Computed values

black arsenic
functional: PBE+D3(BJ)
lattice constant a: 3.750 Å
lattice constant b: 10.83 Å
lattice constant c: 4.272 Å
density: 5.738 g/cm³
mean distance to the nearest neighbour: 2.490 Å
shortest distance from As to another atom: 2.490 Å
observed: a = 3.65, b = 11, c = 4.47 Å (diffraction, on the paper's own axes), density = 5.577 g/cm³ (arsenolamprite (orthorhombic, black phosphorus type), calculated from X-ray cell, natural mineral)